compound  symmetry  case  method  remark  result  observed
cesium manganese chloride Cs2MnCl6  Fm-3m  -  HSE03  -  largest local magnetic moment (spin contribution) 3.238 μ_B  -
Sr5Co2V3O14  P-3m1  -  PBE+U  -  largest local magnetic moment (spin contribution) 2.620 μ_B  -
gadolinium lanthanum gallium oxide Gd3La3Ga2O10  Fmm2  -  HSE06  -  largest local magnetic moment (spin contribution) 6.859 μ_B  -
ruthenium cobalt silicide RuCoSi2  P2_1  (001) biaxial strain, ε = -3%  WC  -  largest local magnetic moment (spin contribution) 0.000 μ_B  -
rubidium manganese tin fluoride Rb2Mn3SnF12  R-3m  -  r²SCAN  -  largest local magnetic moment (spin contribution) 4.610 μ_B  -
GeNi2O4  I-42m  in the GeCu2O4 lattice  PBEsol  -  largest local magnetic moment (spin contribution) 0.156 μ_B  unstrained GeNi2O4 (cubic, Fd-3m): ordered moment = 2.2 μB (for Ni, 4.2 K)
Tl2MnGeTe4  I-42m  (001) biaxial strain, ε = +2.4%  PBEsol  -  largest local magnetic moment (spin contribution) 3.948 μ_B; ΔE vs. the undeformed cell 3.479 meV atom⁻¹; average of the two in-plane principal stresses (tension taken as positive) 0.893 GPa  -
magnesium manganese zirconium oxide MgMnZr2O6  R3  -  r²SCAN  -  largest local magnetic moment (spin contribution) 4.530 μ_B  -
Na6MnP4  P63mc  -  PBE  -  largest local magnetic moment (spin contribution) 1.540 μ_B  -
europium indium arsenide EuIn2As2  P6_3/mmc  uniaxial [1-100] strain of +2%  PBEsol  -  largest local magnetic moment (spin contribution) 6.764 μ_B; ΔE vs. the undeformed cell 2.268 meV atom⁻¹; uniaxial stress σ (positive in tension) 1.373 GPa  -
intermetallic Eu5NiSn3  P6_3/mcm  -  PBE+U  -  largest local magnetic moment (spin contribution) 6.750 μ_B  -
calcium iron niobium oxide CaFe2Nb2O9  Cmc2_1  -  r²SCAN  -  largest local magnetic moment (spin contribution) 3.990 μ_B  -
titanium vanadium oxide Ti3VO8  C2/m  -  PBEsol  -  largest local magnetic moment (spin contribution) 0.673 μ_B  -
YMn3Co  R-3m  -  PBE  -  largest local magnetic moment (spin contribution) 3.850 μ_B  -
MnCoVO4  C2/m  -  r²SCAN  -  largest local magnetic moment (spin contribution) 4.540 μ_B  -
2H-barium manganite  P6_3/mmc  -  rev-vdW-DF2  not the ground state  largest local magnetic moment (spin contribution) 2.707 μ_B  ordered moment = 1.31 μB (for Mn, 1.7 K, neutron powder diffraction)
KCr4Ni3O12  Im-3  -  PBE+U  -  largest local magnetic moment (spin contribution) 2.700 μ_B  -
AgPd2CrO4  C2/c  -  r²SCAN  -  largest local magnetic moment (spin contribution) 1.540 μ_B  -
titanium vanadium oxide TiVO3  R3c  -  r²SCAN  -  largest local magnetic moment (spin contribution) 2.129 μ_B  -
FeZnAsCl  Cm  (001) biaxial strain, ε = -2.4%  PBE+D3(BJ)  -  largest local magnetic moment (spin contribution) 3.076 μ_B; ΔE vs. the undeformed cell 4.906 meV atom⁻¹; average of the two in-plane principal stresses (tension taken as positive) -1.519 GPa  -
ruthenium oxide Ru3O4  Fd-3m  in the Fe3O4 lattice  LDA+U  -  largest local magnetic moment (spin contribution) 0.249 μ_B  -
Mn2FeMoO6  P1  -  PBE+U  -  largest local magnetic moment (spin contribution) 4.580 μ_B  Mn2FeMoO6 (R3): ordered moment = 4 μB (for Mn, 10 K, powder neutron diffraction)
sodium magnesium manganese fluoride NaMgMnF6  C2/c  -  r²SCAN  -  largest local magnetic moment (spin contribution) 3.740 μ_B  -
Pr2O3 (praseodymium(III) oxide)  P-3m1  -  LAK  -  largest local magnetic moment (spin contribution) 1.836 μ_B  -
intermetallic Hf4Fe5Ni3  P6_3/mmc  -  PBE  -  largest local magnetic moment (spin contribution) 1.730 μ_B  -
CrSO4F  C2/c  -  r²SCAN  -  largest local magnetic moment (spin contribution) 2.850 μ_B  -
intermetallic Fe5Co2In12  P-1  -  PBE  -  largest local magnetic moment (spin contribution) 2.410 μ_B  -
europium cobalt silicide EuCo6Si6  Immm  -  PBE+U  -  largest local magnetic moment (spin contribution) 6.620 μ_B  -
barium manganese antimonide BaMnSb2  I4/mmm  (100) biaxial strain, ε = +1.2%  LDA  -  largest local magnetic moment (spin contribution) 3.841 μ_B  BaMnSb2 (I4/mmm): ordered moment = 3.95 μB (for Mn, at 4 K, by neutron diffraction, on a single crystal)
V2SSe2  P-3m1  under 1 GPa pressure  LDA  -  largest local magnetic moment (spin contribution) 1.475 μ_B  -
FeVO4 (iron vanadate)  Cmcm  +2.25% shear, axes [010] and [001]  PBEsol  -  largest local magnetic moment (spin contribution) 3.850 μ_B; ΔE vs. the undeformed cell 1.164 meV atom⁻¹; τ_shear 1.408 GPa  unstrained FeVO4 (P-1): ordered moment = 4.51 μB (for Fe, the largest of three sites, along the ellipse's major axis, at 2 K, by neutron diffraction)
europium magnesium antimonide EuMg2Sb2  P-3m1  -  PBE  -  largest local magnetic moment (spin contribution) 6.622 μ_B  -